{"compound": "anatase TiO2", "system": "+2% uniaxial strain along [001], other dimensions held", "experiment": "unstrained TiO2 (anatase, I41/amd): highest zone-centre phonon = 639 cm⁻¹ (powder, Raman)", "method": "revPBE", "remark": "without LO-TO splitting", "ω_max(Γ) [cm-1]": 586}
{"compound": "NbWCr2N2", "space_group": "P4/nmm, #129", "system": "-0.75% biaxial strain in the (100) plane", "method": "PBEsol", "density of states within about 0.4 eV of the Fermi energy [states/eV per atom]": 0.425, "strain energy [meV per atom]": 2.021, "average in-plane stress (tensile positive) [GPa]": -4.366}